Calculated properties

Calculations on neutral Li_i in VWS4 in P-6m2 (supercell of 24 atoms) with DFT (r2SCAN) yield a spin polarization near the Fermi level of -71.61 %, a net spin magnetisation per cell of 2.976 μ_B and a maximum spin magnetic moment on a single atom of 0.760 μ_B.
Calculations on neutral Ge_Si in Ge6Si in C2/m (supercell of 56 atoms) with DFT (PBE) yield an average outward relaxation of the first-neighbor shell around the defect of 0.042 angstrom and a largest atomic shift in the host crystal of 0.051 angstrom.
Calculations on neutral Vac_O (next to 3 Sn and 1 Zn) in Zn2Sn3MgO6 in Pm (supercell of 24 atoms) with PBE+D3(BJ) yield an average outward relaxation of the first-neighbor shell around the defect of 0.122 angstrom and a largest atomic shift in the host crystal of 0.308 angstrom.
Calculations on PtLiNaH4 in I-4m2 with DFT (PBE) yield a conduction-band effective mass of 0.55 m0.
Calculations on neutral Vac_F (site 1 of 3) in ordered Mg0.75Zn0.25F2 in Immm (supercell of 36 atoms) with PBE+D3 (remark: doubtful) yield a net spin magnetisation per cell of 0.000 μ_B and a maximum spin magnetic moment on a single atom of 0.000 μ_B.
Calculations on a film, in (110) orientation, of Cu (thickness of about 10 Å, with substitution of the outermost Cu by Fe) with DFT (PBEsol) (remark: doubtful) yield an average DOS within approximately ±0.2 eV of the Fermi level of 0.636 states/eV per atom.
Calculations on the (001) surface of C54 TiGe2 in Fddd (6.5 Å film) with optB88-vdW yield an average DOS within approximately ±0.2 eV of the Fermi level of 1.065 states/eV per atom.
With hybrid DFT (HSE06), we obtain for the (11-20) surface of Ge3SSeTe in P3m1 (7.9 Å film) an electron affinity (EA) of 3.9 eV.
With MACE-MPA-0 (machine-learned potential), we obtain for neutral Ga_As (site 2 of 2) in Al3Ga3As4Bi2 in Cm (pure-element reservoirs, 48-atom supercell) a formation energy of 1.2 eV.
Experimentally, OsSi (P213) has a formation enthalpy of -0.338 eV/atom (298 K). With TPSS, we obtain for FeSi-type OsSi in P2_13 (remark: doubtful: it includes the strain energy of another functional's geometry) an enthalpy of formation of -0.4 eV/atom.
In experiments on CuSe2 (Pnnm), the volume is 20.40 Å³/atom (diffraction). With DFT (PBEsol), we obtain for CuSe2 in Pa-3 a cell volume per atom of 18 Å^3/atom.
Calculations on the zinc blende CdO (110) surface (film thickness 7.3 Å) with r2SCAN+D4 yield an ionisation energy of 5.9 eV.